Formula; Symmetry; experiment; Functional; Remark; Magnetic moment [μB per atom]
Sn2Sr5Sb; No. 140; -; DFT-r2SCAN; -; 0.00
monoclinic CuO; -; -; B3LYP; in its own antiferromagnetic order; 0.00
PtCe; No. 63; -; SCAN; in its own antiferromagnetic order; 0.00
AgLa2Si2; No. 12; -; DFT-r2SCAN; -; 0.00
Fe2CrSi; Fm-3m; saturation moment per atom = 0.5125 μB (polycrystal, 5 K, saturation magnetisation); DFT-r2SCAN; -; 0.00
AlCoRh2; No. 225; -; DFT-r2SCAN; -; 0.78
Rb6OBr3; No. 167; -; r2SCAN+rVV10; -; 0.00
ZrCl3; No. 193; -; MS2; in its own antiferromagnetic order; 0.00
GaSr2; No. 139; -; r2SCAN+rVV10; -; 0.00
Ir; -; -; PBE0; -; 0.00
URuSi; Pnma; -; DFT-r2SCAN; -; 0.00
Mg2La3Ca2; No. 65; -; DFT-r2SCAN; -; 0.00
NbI3; No. 15; -; r2SCAN+rVV10; -; 0.00
NpO2F2; R-3m; -; r2SCAN+rVV10; -; 0.20
La2AgO; Cmcm; -; DFT-r2SCAN; -; 0.00
AuBa6N2; No. 12; -; r2SCAN+rVV10; -; 0.01
Sr6TaO8; Fm-3m; -; DFT-r2SCAN; -; 0.00
Mn2Ag3Cl8; No. 12; -; r2SCAN+U+rVV10; -; 0.69
CaSr2; No. 8; -; DFT-r2SCAN; -; 0.00
Fe3As2O16; No. 1; -; r2SCAN+U; -; 0.00
Ir5FeSc6; No. 71; -; DFT-r2SCAN; -; 0.00
La6As2N; No. 14; -; r2SCAN+rVV10; -; 0.00
BiPtY4; No. 11; -; DFT-r2SCAN; -; 0.00
Ba5Bi2P; Pnma; -; r2SCAN+rVV10; -; 0.00